Simulation summary

formula, space group, system, method, volume [Å³ per atom], measured
HfScRu, "Pmmm, No. 47", under uniaxial strain of +1.5% in the [010] direction, GGA-PBEsol, 18, -
TaRhCoHg, "I-4m2, No. 119", -, r²SCAN, 15, -
Ga₃PBi₂, "P4/mmm, No. 123", -, HSE, 22, -
TiNbAl₆, "C2/m, No. 12", -, PET-OMat-S (machine-learned potential), 16, -
TaZnGa₂, "P4/mmm, No. 123", -, r²SCAN, 15, -
Pb₃Zn₃S₄Te₂, "P3m1, No. 156", -, WC, 28, -
Cs2Mg2KTlTe4, Cm, -, HSE, 43, -
PbZn₅S₄Se₂, "P3m1, No. 156", -, PET-OMat-S (machine-learned potential), 23, -
MgPb₄S₅, "R-3m, No. 166", under uniaxial strain of -0.5% in the [11-20] direction, r²SCAN, 25, -
CrFe5In2, I4/mmm, -, PET-OMat-S (machine-learned potential), 14, -
α-PbO2-type SnO₂, "Pbcn, No. 60", -, rigid-ion Morse (force field), 12, SnO2 (P42/mnm): volume = 11.91 Å³/atom (diffraction)
V₂GaSi, "P6₃/mmc, No. 194", -, HSE, 15, -